DFT results

LDA gives delta-TiN a V/N of 9.1 Å³ per atom. As measured, it has a volume of 9.49 Å³/atom (diffraction).
SCAN predicts that AgIn (P3m1) (+0.8% biaxial strain in the (0001) plane) has a calculated band gap of 0.00 eV.